First-principles data

HSE12 predicts that CaTe (P63/mmc) has a calculated energy gap of 2.73 eV. Measurements on CaTe (Fm-3m) find an optical gap of 4.1 eV.

r2SCAN predicts that Al1 Au3 (P$\bar{6}$m2) has a lattice parameter a of 3.040 angstrom, a c-axis lattice parameter of 8.562 angstrom, a crystal density of 14.97 g/cm³ and a ⟨d$_{NN}$⟩ of 2.691 angstrom.

PBEsol predicts that As2 C1 Sc2 Y2 (I4/mmm) (remark: without LO-TO splitting) has a maximum zone-center phonon frequency (no LO-TO splitting) of 587 cm-1.

PBEsol gives ordered Mg$_{0.5}$Cd$_{0.5}$Se (I$\bar{4}$2d) an average volume per atom of 27.1 Å3/atom.

PBEsol predicts that Ti2Zr2GeSi (P4mm) (remark: doubtful: the average over energy may be far from the value at the Fermi level itself, and can even change the other way) has a D(E) averaged from about 0.2 eV below to about 0.2 eV above E$_F$ of 0.754 states/eV per atom.

r2SCAN predicts that ordered Cs$_{0.5}$Na$_{0.5}$MgAs$_{0.25}$P$_{0.75}$ (I4mm) has a CBM effective mass of 0.22 m_0.

r2SCAN predicts that La1 Rh2 Zn4 (I4/mmm) has a D(E) averaged from about 0.2 eV below to about 0.2 eV above E$_F$ of 0.496 states/eV per atom.

MS-PBEl gives Li2Nb2Se3Te (P3m1) an average volume per atom of 19.3 Å3/atom.

PET-OMAD-S (machine-learned potential) gives C1 N1 Nb3 Ta1 (Imm2) a bulk modulus B$_0$ of 211 GPa.

SCAN+rVV10 predicts that Br1 Cl5 K2 Mn1 (I4mm) (remark: doubtful: it includes the strain energy of another functional's geometry) has a heat of formation of -1.72 eV/atom.

PBEsol gives NiCu2Sn (Amm2) a D(E) averaged from about 0.2 eV below to about 0.2 eV above E$_F$ of 0.438 states/eV per atom, a modulus of rigidity (Hill average) of 51.78 GPa, an aggregate Young's modulus Y (VRH) of 139.3 GPa, a VRH Poisson's ratio of 0.345, a longitudinal sound speed in the polycrystalline material of 4.797 km/s and an isotropic aggregate V$_S$ of 2.332 km/s.

MS1 predicts that N3 Ta1 V2 (P4/mmm) has an average volume per atom of 11.0 Å3/atom.

HSE12s gives L12 Mn$_3$Ge a net magnetization of 3.41 Bohr magnetons per atom. Experimentally, Mn3Ge (D0_22, I4/mmm) has a saturation moment per atom of 0.23 μB (298 K, composition Mn3.4Ge).

r2SCAN predicts that Ba1 Co2 Si2 (I4/mmm) has a crystal density of 5.536 g/cm³, a ⟨d$_{NN}$⟩ of 2.462 angstrom, a lattice parameter a of 3.900 angstrom, a c-axis lattice parameter of 12.28 angstrom and an average nearest-neighbor distance at the 16-coordinate Ba site of 3.520 angstrom.

PBEsol gives Ca1 Ir1 Ti1 (P4/nmm) a D(E) averaged from about 0.2 eV below to about 0.2 eV above E$_F$ of 1.215 states/eV per atom, a modulus of rigidity (Hill average) of 20.16 GPa, an aggregate Young's modulus Y (VRH) of 55.40 GPa, a second-order elastic constant C$_{11}$ of 116.7 GPa, a second-order elastic constant C$_{12}$ of 79.27 GPa and a second-order elastic constant C$_{13}$ of 59.62 GPa.

HSE06+D3(BJ) gives alpha-Bi$_2$SeO$_5$ (Aem2) (uniaxial [001] strain of +0.8%) a calculated energy gap of 4.09 eV.

rVV10 gives Li$_2$ZrCl$_6$ (lithium zirconium chloride) (R$\bar{3}$) (remark: doubtful) a CBM effective mass of 3.29 m_0.

r2SCAN+SOC gives Au1 Nb1 Zn2 (Cmmm) a D(E) averaged from about 0.4 eV below to about 0.4 eV above E$_F$ of 0.384 states/eV per atom.

PBEsol predicts that Ag1 Cu1 Sb1 (F$\bar{4}$3m) has an average volume per atom of 18.9 Å3/atom.

PBEsol gives Ca2 Ni2 Re1 (C2/m) a bulk modulus B$_0$ of 89 GPa.

PBEsol gives Ge2 Ni1 Sn1 Sr1 (I4mm) a D(E) averaged from about 0.2 eV below to about 0.2 eV above E$_F$ of 0.376 states/eV per atom, a modulus of rigidity (Hill average) of 33.55 GPa, an aggregate Young's modulus Y (VRH) of 87.94 GPa, a second-order elastic constant C$_{11}$ of 111.8 GPa, a second-order elastic constant C$_{12}$ of 61.27 GPa and a second-order elastic constant C$_{13}$ of 57.18 GPa.

SCAN+rVV10 predicts that Ga4AlN2As3 (R3m) has a D(E) averaged from about 0.2 eV below to about 0.2 eV above E$_F$ of 0.057 states/eV per atom.

DD-RSH-CAM predicts that Al1 Li1 Mg2 Te4 (I$\bar{4}$2m) (pressurized to 1.5 GPa) has a calculated smallest valence-to-conduction band gap at the same k-point of 3.662 eV.

HISS+SOC gives NbBSe (R-3m) (-0.75% uniaxial strain along [1-100]) a calculated energy gap of 0.00 eV.

HSE06 gives AuGeSb (P3m1) (remark: without LO-TO splitting) a maximum zone-center phonon frequency (no LO-TO splitting) of 129 cm-1.

r2SCAN gives K4 Ni1 Se4 Zn1 (C2/m) an average volume per atom of 26.9 Å3/atom.

r2SCAN0 gives ordered Mg$_{0.75}$Hg$_{0.25}$Se (P$\bar{4}$3m) (under biaxial strain of +2.4% in the (111) plane, other dimensions fixed) a calculated smallest valence-to-conduction band gap at the same k-point of 2.934 eV.

optB88-vdW gives Ta2Nb5 (I4/mmm) a heat of formation of 0.00 eV/atom.

r2SCAN gives Cd3 Pb1 Se3 Te1 (Pmm2) ((010) biaxial strain, ε = +1.5%) an E$_{strained}$ − E$_{unstrained}$ of 2.231 meV/atom and an avg. in-plane stress (+ = tension) of 0.737 GPa.

HISS gives Be1 Cd1 Se1 Te1 (Pmm2) ((100) biaxial strain, ε = +0.5%) a calculated energy gap of 2.12 eV.

HSE06 predicts that Ba1 Cu1 Sn3 (I4mm) (remark: without LO-TO splitting) has a maximum zone-center phonon frequency (no LO-TO splitting) of 166 cm-1.

PBEsol gives Lu1 Sb1 Te1 Y1 (C2/m) an average volume per atom of 27.6 Å3/atom.